SrPd2Ge2 (I4/mmm): theory against experiment

Lattice constant c
- calculated, DFT (PBEsol): 10.24 Å
- calculated, DFT (r2SCAN): 10.3 Å
- calculated, DFT (PBE): 10.33 Å
- expt.: 10.131 Å (ThCr2Si2 type, polycrystal, powder X-ray diffraction)
- expt.: 10.065 Å (ThCr2Si2-type body-centered tetragonal, X-ray powder diffraction)
- expt.: 10.104 Å (powder XRD)
- expt.: 10.127 Å (X-ray diffraction)

Lattice constant a
- calculated, DFT (PBE): 4.451 Å
- calculated, DFT (r2SCAN): 4.399 Å
- calculated, DFT (PBEsol): 4.36 Å
- expt.: 4.42 Å (ThCr2Si2 type, X-ray powder diffraction)
- expt.: 4.409 Å (X-ray diffraction)
- expt.: 4.397 Å (ThCr2Si2-type body-centered tetragonal, X-ray powder diffraction)

Band gap
- calculated, DFT (r2SCAN): 0.00 eV
- calculated, SCAN: 0.00 eV
- calculated, r²SCAN+SOC: 0.00 eV
- calculated, rSCAN: 0.00 eV
- calculated, MS2: 0.00 eV
- calculated, r²SCAN+rVV10: 0.00 eV
- calculated, PW91: 0.00 eV
- calculated, AM05: 0.00 eV
- calculated, hybrid DFT (HSE06): 0.00 eV
- calculated, DFT (PBE): 0.00 eV
- calculated, DFT-LDA: 0.00 eV
- calculated, WC: 0.00 eV
- calculated, optB88-vdW: 0.00 eV
- calculated, DFT (PBEsol): 0.00 eV
- expt.: 0 eV (ThCr2Si2 type, a metal, no gap)

Superconducting temperature
- calculated, r²SCAN, by Allen and Dynes formula: 3.7 K
- calculated, anisotropic Eliashberg theory in PBEsol: 2.8 K
- calculated, r²SCAN, by McMillan's formula: 3.6 K
- calculated, isotropic Eliashberg theory in PBEsol: 2.6 K
- calculated, anisotropic Eliashberg theory in r²SCAN: 3.5 K
- calculated, isotropic Eliashberg theory in r²SCAN: 3.3 K
- calculated, DFT (r2SCAN): 3.2 K
- expt.: 3.04 K (ThCr2Si2 type)